PBE gives B2Cr2Ni (#63) a lattice constant a of 2.968 Å, a lattice constant b of 9.475 Å and a lattice constant c of 12.60 Å. PBEsol gives BiLi2NbO6 (#146) a lattice constant a of 5.385 Å, a lattice constant c of 30.50 Å, a density of 5.355 g/cm³, a mean distance to the nearest neighbour of 1.949 Å, a shortest distance from O to its first shell of neighbours of 1.848 Å and a longest distance from O to its first shell of neighbours of 2.310 Å. PBE predicts that LaPd2Sn (#123) has a density of states within about 0.2 eV of the Fermi level of 0.535 states/eV per atom, a shear modulus (Hill average) of 17.57 GPa, a Young's modulus (Hill average) of 49.32 GPa, an elastic constant C11 of 127.0 GPa, an elastic constant C12 of 75.82 GPa and an elastic constant C13 of 68.14 GPa. r2SCAN predicts that O3SnZr (#99) has a mean electron mass of 0.34 m_e. PBE+D3(BJ) gives S2Se2TaW (#156) (-1.5% axial strain in the [11-20] direction) a density of states within about 0.2 eV of the Fermi level of 0.425 states/eV per atom, an energy relative to the unstrained cell of 2.810 meV/atom and a uniaxial stress, positive in tension of -2.963 GPa. revPBE predicts that TiVO4 (P21/c) (remark: doubtful: it includes the strain energy of another functional's geometry) has an energy relative to the Pmn21 order of 9.814 meV/atom. TPSS gives lead zirconate titanate 50/50 (Pb2ZrTiO6) (#107) (remark: doubtful: it includes the strain energy of another functional's geometry) an energy of formation of -2.46 eV/atom. r2SCAN predicts that As3BGa2 (#156) (P = 1.5 GPa) has a lattice constant a of 3.787 Å, a lattice constant c of 9.374 Å, a density of 5.349 g/cm³ and a mean distance to the nearest neighbour of 2.252 Å. HSEsol predicts that Cu2H2OS (#6) (+1.6% (001) biaxial strain) has a theoretical smallest direct gap of 1.303 eV. BLYP gives In3O6Sc (#146) (with the lattice vectors of In3GaO6) a theoretical smallest direct gap of 2.663 eV. LAK gives BiFeO6Pb2 (#123) (remark: doubtful) a density of states within about 0.2 eV of the Fermi level of 0.145 states/eV per atom and a spin polarisation near the Fermi level of 76.14 %. PET-OMAD-S+D3(BJ) (machine-learned potential) predicts that Bi2STe2 (#166) (remark: without LO-TO splitting) has a top optical phonon of 205 cm-1. revPBE gives rhombohedral barium titanium oxide (+2% (0001) biaxial strain) an energy relative to the unstrained cell of 7.463 meV/atom and a mean in-plane stress, positive in tension of 4.264 GPa. PBE gives Ge3SiO8 (P2) (+1% biaxial strain in the (001) plane) (remark: doubtful) a hole mass (harmonic mean over directions) of 0.927 m_e. MACE-MPA-0 (machine-learned potential) predicts that an ultrathin sheet of tungsten disulphide (WS2) (uniaxially strained by -0.5% along a shortest lattice vector) has a lowest optical phonon at the zone centre (negative if imaginary) of 263.2 cm⁻¹. MACE-MPA-0 (machine-learned potential) predicts that Au2Ga (#194) has a volume of 17.7 Å³/atom. In experiments on Au2Ga (Cmc21), the volume is 16.81 Å³/atom (diffraction). PBEsol predicts that GaLa2O6Ti (#123) (P = 10 GPa) (remark: doubtful) has a density of states at the Fermi level of 0.353 states/eV per atom and a spin polarisation near the Fermi level of 48.46 %. revPBE gives CdSe4TiZn (#82) a theoretical band gap of 0.87 eV. PBEsol predicts that GaInP2 (#156) (under +3% shear between [11-20] and [1-100]) has a lowest optical phonon at the zone centre (negative if imaginary) of 59.58 cm⁻¹. r²SCAN+rVV10 predicts that germanium dihydride (GeH2) (#19) has a volume of 12.3 Å³/atom. rSCAN gives Ti4W3IrSi8 (Pm) (at 8 GPa) (remark: doubtful: it relaxed to a cell whose proportions differ from the given one's by over 8%) a volume of 13.7 Å³/atom. r2SCAN gives GeO8Si2Sn (#44) (+0.5% axial strain in the [010] direction) a mean electron mass of 0.33 m_e. r2SCAN gives Co (Fm-3m) a density of states within about 0.2 eV of the Fermi level of 0.643 states/eV per atom, a mean Fermi velocity of 5.474 10⁵ m/s, a spin polarisation near the Fermi level of -59.96 %, a shear modulus (Hill average) of 109.2 GPa, a Young's modulus (Hill average) of 280.0 GPa and an elastic constant C11 of 289.1 GPa. Measurements on it find a Young's modulus of 199.7 GPa (β (fcc), 298 K) and a C11 of 225 GPa (298 K). Measurements on Co (hcp, P63/mmc) find a shear modulus of 75.8 GPa. TPSS predicts that C2Cs2Pt (#164) has a volume of 29.8 Å³/atom. As measured, it has a volume of 28.71 Å³/atom (diffraction). r²SCAN+rVV10 gives Sc4GaN5 (Immm) a theoretical band gap of 0.79 eV. PBEsol gives epsilon-FeSi (P213) an energy of formation of -0.61 eV/atom. In the lab, FeSi (P213) shows a formation enthalpy of -75 kJ/mol. PBE+U predicts that Eu3Sb4Zn3 (#220) has a lattice constant a of 10.19 Å. PBEsol gives BaMnSb2 (#139) (+0.5% axial strain in the [110] direction) a volume of 29.0 Å³/atom. As measured, unstrained BaMnSb2 (I4/mmm) has a volume of 31.22 Å³/atom (diffraction). MACE-MPA-0 (machine-learned potential) predicts that O6SrTi2Zr (#123) (P = 16 GPa) has a volume of 11.0 Å³/atom. r2SCAN predicts that Al4AsNP2 (#160) has an energy of formation of -0.65 eV/atom. PET-MAD-S 1.6 (machine-learned potential) predicts that AsGaInN (#156) has an energy of formation of 0.10 eV/atom. r2SCAN gives AsGaIn3Sb3 (#38) a lattice constant a of 4.478 Å, a lattice constant b of 8.973 Å, a lattice constant c of 12.70 Å, a density of 5.561 g/cm³ and a mean distance to the nearest neighbour of 2.660 Å.